Computed values

When trigonal B₆C₆Li₅ (space group P3̄1m) is calculated with GGA-PBE, the average volume per atom is 8.1 A^3/atom. When GaCr3S6 (space group Imm2) is calculated with r²SCAN, the average volume per atom is 18.6 A^3/atom. We ran r²SCAN on cubic NbO₆Rb₂Sb (space group Fm3̄m) and found that its average volume per atom is 13.1 A^3/atom. When tetragonal W-Re-Os-Al compound WRe₃OsAl₅ (space group P4mm) is calculated with r²SCAN, the average volume per atom is 14.2 A^3/atom. When tetragonal C₂N₂NiSr (space group I4₁/amd) is calculated with r²SCAN, the average volume per atom is 15.8 A^3/atom. When orthorhombic calcium nickel silicide (CaNiSi) (space group Pnma) (spin polarization neglected) is calculated with r²SCAN, the average volume per atom is 19.1 A^3/atom. We ran r2SCAN+rVV10 on monoclinic sodium silver thorium sulfide (NaAgThS₃) (space group C2/m) and found that its average volume per atom is 22.9 A^3/atom. When K2NaIF2 (space group P21/m) is calculated with r²SCAN, the average volume per atom is 25.9 A^3/atom. When orthorhombic Fe-Co-Pt compound Fe₃CoPt (space group Pnma) is calculated with GGA-PBE, the average volume per atom is 12.7 A^3/atom. When tetragonal Hf-Co-Ga compound Hf₂CoGa₈ (space group P4/mmm) is calculated with r²SCAN, the average volume per atom is 16.1 A^3/atom. In the lab, Tl2S (P-3m1) shows a volume of 28.71 Å³/atom (diffraction). When trigonal thallium sulfide (Tl₂S) (space group P3̄m1) is calculated with r²SCAN, the average volume per atom is 31.9 A^3/atom. When monoclinic silver vanadium fluoride (AgVF₇) (space group C2/m) is calculated with r2SCAN+U, the average volume per atom is 14.9 A^3/atom. When orthorhombic Ni-Rh-Bi compound NiRhBi (space group Pnma) is calculated with r²SCAN, the average volume per atom is 16.5 A^3/atom. In experiments on AlO4P (P3121), the volume is 12.89 Å³/atom (diffraction). When hexagonal AlO₄P (space group P6₃mc) is calculated with GGA-PBE, the average volume per atom is 18.0 A^3/atom. Measurements on VO2 (P21/c) find a volume of 9.79 Å³/atom (diffraction). When orthorhombic vanadium oxide (VO₂) (space group Pbcn) is calculated with GGA-PBEsol, the average volume per atom is 9.5 A^3/atom. When monoclinic nickel niobium selenide (NiNbSe₃) (space group C2/m) is calculated with r2SCAN+rVV10, the average volume per atom is 20.8 A^3/atom. We ran r²SCAN on orthorhombic niobium rhenium boride (NbRe₂B₆) (space group Cmcm) and found that its average volume per atom is 9.5 A^3/atom. We ran r2SCAN+U on orthorhombic nickel iridium oxide (NiIrO₄) (space group Cmmm) and found that its average volume per atom is 10.4 A^3/atom. When monoclinic Np-Ga compound NpGa₂ (space group C2/m) is calculated with r²SCAN, the average volume per atom is 21.8 A^3/atom. When monoclinic lithium calcium vanadium oxide (LiCaVO₄) (space group Cc) is calculated with r2SCAN+rVV10, the average volume per atom is 12.2 A^3/atom. As measured, BaPt2Cd4 (P42/mnm) has a volume of 22.34 Å³/atom (293 K, diffraction). We ran r²SCAN on tetragonal Ba-Pt-Cd compound BaPt₂Cd₄ (space group P4₂/mnm) and found that its average volume per atom is 22.7 A^3/atom. When orthorhombic lithium nickel fluoride (Li₂NiF₅) (space group Immm) is calculated with r2SCAN+U, the average volume per atom is 11.0 A^3/atom. We ran r2SCAN+U+rVV10 on triclinic lithium cadmium titanium chloride (LiCd₁₃Ti₆Cl₃₈) (space group P1) and found that its average volume per atom is 24.1 A^3/atom. When monoclinic Cu₂GeLi₂O₅ (space group C2) is calculated with r²SCAN, the average volume per atom is 10.6 A^3/atom.